Formula  Space group  System  Theory  Remark  Result  measured
MgCN2  R-3m  -  HSE06+BSE  -  binding energy of the lowest direct exciton 1.395 eV; refractive index at 589 nm with excitons 1.938  -
GaZnCuSe3  Cc  -  hybrid DFT (HSE06)  doubtful: it includes the strain energy of another functional's geometry  energy relative to the Cm order with 71% unlike pairs -1.884 meV/atom  -
Cd2Zn2SSe3  P-42_1m  same cell size and shape as Mg2Zn2SSe3  WC  -  median energy of the optical transitions 5.174 eV  -
GaHg2CuS4  Ama2  -  r²SCAN0  doubtful: it includes the strain energy of another functional's geometry  energy relative to the I-4 order 12.31 meV/atom  -
anti-CdCl2-type Cs2O  -  ε_biax = +3% in the (0001) plane  GW (G₀W₀@PBE)  -  computed smallest direct gap 2.129 eV  unstrained Cs2O (R-3m): smallest direct gap = 2.2 eV (powder, 4.2 K, optical absorption)
Ru2FeAl  Fm-3m  spins parallel  WC  -  magnetic moment 0.77 μB/atom  -
Al2IrCoBe8  P-4m2  at 1.5 gigapascals  DFT (PBEsol)  -  hole mass (harmonic mean over directions) 0.320 m_e; median energy of the optical transitions 2.845 eV  -
Pb3Mg2S3Se2  Imm2  at 2 gigapascals  hybrid DFT (HSE06)  -  computed smallest direct gap 1.161 eV  -
C9H8BrNO  P-1  at 6 gigapascals  rVV10  -  lowest optical phonon at the zone centre (negative if imaginary) 76.23 cm⁻¹  -
Hg2Cs4AsSb  Amm2  same cell size and shape as Cs4Au2AsSb  DFT (PBEsol)  -  density of states within about 0.2 eV of the Fermi level 0.643 states/eV per atom  -
In2Zr6N  P4/mmm  -1% uniaxial deformation along [110]  BEEF-vdW  -  density of states within about 0.2 eV of the Fermi level 1.013 states/eV per atom  -
Ni6CoFe  Cmcm  ε_biax = +0.5% in the (010) plane  MEAM (force field)  -  volume 11.2 Å³/atom  -
BiSnAu2  P-6m2  -  DFT (PBEsol)  doubtful: the average over energy may be far from the value at the Fermi level itself, and can even change the other way  density of states within about 0.2 eV of the Fermi level 0.403 states/eV per atom  -
Au3Nb4  P6/mmm  -  SOGGA  -  volume 17.2 Å³/atom  -
Sr4ZnCdSi4O2S12  P-4  +3% uniaxial strain along [100]  optPBE-vdW  -  computed band gap 3.09 eV  -
PbSbSe2I  C2/m  at 6 gigapascals  hybrid DFT (HSE06)  -  volume 28.5 Å³/atom  -